Computed values

| Crystal | Space group | System | measured | Functional | Average volume per atom [Å³ per atom] |
|---|---|---|---|---|---|
| monoclinic PdBi$_{2}$MnO$_{6}$ | #15 | - | - | PBE+U | 13.3 |
| tetragonal Li$_{2}$Mg$_{3}$As$_{2}$Te | #123 | - | - | DFT (PBE) | 20.6 |
| cubic HfAu | #221 | - | - | AM05 | 18.8 |
| cubic Na$_{4}$BrCl$_{3}$ | #221 | +3% biaxial strain in the (001) plane | - | DFT (PBEsol) | 24.1 |
| TaW3Si3Ge | Pmm2 | -2.4% biaxial strain in the (100) plane | - | DFT (PBEsol) | 14.7 |
| tetragonal Eu$_{2}$Cu$_{6}$P$_{5}$ | #139 | - | volume = 15.72 Å³/atom (293 K, diffraction) | PBE+U | 15.8 |
| monoclinic GeSn$_{4}$C | #8 | - | - | DFT (PBEsol) | 25.4 |
| orthorhombic PtAgRhAl | #47 | - | - | DFT-LDA | 14.4 |